Calculated properties

formula; symmetry; case; functional; remark; result; experiment
TaZr2; P6/mmm, #191; -; DFT-r2SCAN; -; V/N 20.9 Å^3/atom; -
MgCd2S3; P-3m1, #164; -; DFT-HSE06; -; calculated smallest direct gap 2.519 eV; -
Sc4ZrRh; P4/mmm, #123; -; PBEsol+SOC; doubtful: it includes the strain energy of another functional's geometry; heat of formation -0.29 eV/atom; -
Ga3Al3P2Sb4; P3m1; -1.5% uniaxial strain along [11-20]; DFT-r2SCAN; -; calculated band gap 0.00 eV; -
HfRh; Pmma, #51; -; DFT-r2SCAN; -; "density of states N(E) averaged over approximately EF ± 0.2 eV 0.735 states/eV per atom; average Fermi velocity 4.972 10⁵ m/s; direction-averaged ωp 5.780 eV; bulk resistivity × MFP, directional mean 8.461 10⁻¹⁶ Ω m²"; -
gray tin (elemental tin); -; under uniaxial strain of +1.6% in the [001] direction; DFT-r2SCAN; -; "ρ_calc 5.533 g cm⁻³; average nearest-neighbour interatomic distance 2.850 angstrom; d_min(Sn–first shell) 2.850 angstrom; longest Sn bond length in the first coordination shell 2.850 angstrom; average Poisson strain -0.504 %"; unstrained Sn (α (gray), Fd-3m): density 5.77 g/cm³ (293 K)
Zn2Sc6O; Fm-3m, #225; -; DFT-r2SCAN; -; V/N 18.6 Å^3/atom; -
WAl2; Cmcm; at 3 GPa; DFT-PBEsol; -; density of states N(E) averaged over approximately EF ± 0.2 eV 0.267 states/eV per atom; -
LaFeAl4Ge2; R-3m, #166; -; DFT (LDA); doubtful: it includes the strain energy of another functional's geometry; heat of formation -0.38 eV/atom; -
Ni2Ga2Si; C2/m; -; DFT-HSE06; -; calculated band gap 0.00 eV; -
Z-phase TaCrN; P4/nmm, #129; ε_biax = +0.5% in the (100) plane; r2SCAN+SOC; -; "density of states N(E) averaged over approximately EF ± 0.2 eV 0.339 states/eV per atom; energy difference ΔE with respect to the unstrained lattice 0.998 meV atom⁻¹; average in-plane stress (σxx + σyy)/2 (tensile > 0) 2.863 GPa"; -
Lu2AsO2; I4/mmm, #139; -; DFT (LDA); -; heat of formation -2.87 eV/atom; -
I2Br; C2, #5; +3% uniaxial deformation along [010], cell otherwise fixed; r2SCAN+D3(BJ); -; wavenumber of the lowest-lying optical phonon at the Brillouin zone centre (negative if imaginary) 26.50 1/cm; -
RbIn4; I4/mmm, #139; -; DFT-r2SCAN; -; "wavenumber of the lowest-lying optical phonon at the Brillouin zone centre (negative if imaginary) 40.58 1/cm; phonon-induced electrical resistivity parallel to the basal plane at 300 K 17.31 μΩ cm; phonon-induced electrical resistivity in the c direction at 300 K 60.69 μΩ cm; electron-phonon coupling constant λ 0.400; electron mean free path (EMFP) at 300 K 10.46 nm"; -
VNO2F6; Cmmm; -; r2SCAN+D3(BJ)-ATM; -; "mean electronic dielectric constant ε∞ 2.470; isotropically averaged refractive index n(λ → ∞) 1.572"; -
PbZnTe2; P3m1, #156; -; DFT-r2SCAN; -; orientationally averaged effective hole mass (harmonic average) 0.222 mₑ; -
BaAuAgSnGe; C2, #5; -; PET-OMat-S (machine-learned potential); doubtful: the cell and its end members may not have kept one structure; excess enthalpy over a mechanical mixture of I-4m2 BaAuAgGe2 and I-4m2 BaAuAgSn2 4.138 meV atom⁻¹; -
SrLaIr; P3m1; -; DFT-PBEsol; without LO-TO splitting; maximum zone-center phonon frequency (no LO-TO splitting) 144 1/cm; -
HfRhPtMg; I-4m2, #119; -; LDA (VWN); -; "density of states N(E) averaged over approximately EF ± 0.2 eV 0.334 states/eV per atom; average Fermi velocity 6.241 10⁵ m/s"; -
KLaZr2O6; Imm2, #44; -; MACE-MPA-0+D3(BJ) (machine-learned potential); -; heat of formation -3.37 eV/atom; -
BaYSe2F; P4/mmm; -; PET-MAD-S 1.6+D3(BJ) (machine-learned potential); -; "C44 18.95 GPa; VRH Poisson's ratio 0.263; polycrystalline longitudinal elastic wave velocity vl 4.562 km/s; aggregate shear-wave velocity VS 2.588 km/s; Debye temperature from elastic constants 285.6 K"; -
Ta4NiAl; I422, #97; -; MACE-MPA-0 (machine-learned potential); -; V/N 16.5 Å^3/atom; -
Mg3AlGaO6; R3m; -; DFT-HSE06; doubtful: it includes the strain energy of another functional's geometry; heat of formation -2.59 eV/atom; -
TaMoN; P4/nmm, #129; -; DFT-r2SCAN; -; V/N 12.4 Å^3/atom; volume 12.34 Å³/atom (diffraction)
In2SiO; R-3m, #166; -; DFT-r2SCAN; -; V/N 19.1 Å^3/atom; -
Mn4Zn3GaGe4; Amm2, #38; -; DFT-r2SCAN; -; average distance from Zn to its 9 nearest neighbors 2.672 angstrom; -
phenacite-type trigermanium tetranitride; -; ε_biax = -2% in the (10-10) plane; PET-OMat-S (machine-learned potential); -; V/N 12.4 Å^3/atom; -
In2Al5As4Bi3; R3m, #160; under uniaxial strain of -0.8% in the [1-100] direction; DFT-r2SCAN; -; "unit cell dimension a 4.274 angstrom; c lattice constant 74.30 angstrom; ρ_calc 5.443 g cm⁻³; average nearest-neighbour interatomic distance 2.563 angstrom; d_min(Al–first shell) 2.462 angstrom; longest Al bond length in the first coordination shell 2.731 angstrom"; -
Nb2CuGe; P4/mmm; -; N12; -; heat of formation -0.23 eV/atom; -
Si; Ia-3; at 8 GPa; DFT-PBEsol; -; wavenumber of the lowest-lying optical phonon at the Brillouin zone centre (negative if imaginary) 118.3 1/cm; -
Mg2PdSi2; P4/mbm, #127; -; r2SCAN+SOC; -; density of states N(E) averaged over approximately EF ± 0.2 eV 0.295 states/eV per atom; -
BaSc2O2; I4/mmm, #139; -; HISS; without LO-TO splitting; maximum zone-center phonon frequency (no LO-TO splitting) 566 1/cm; -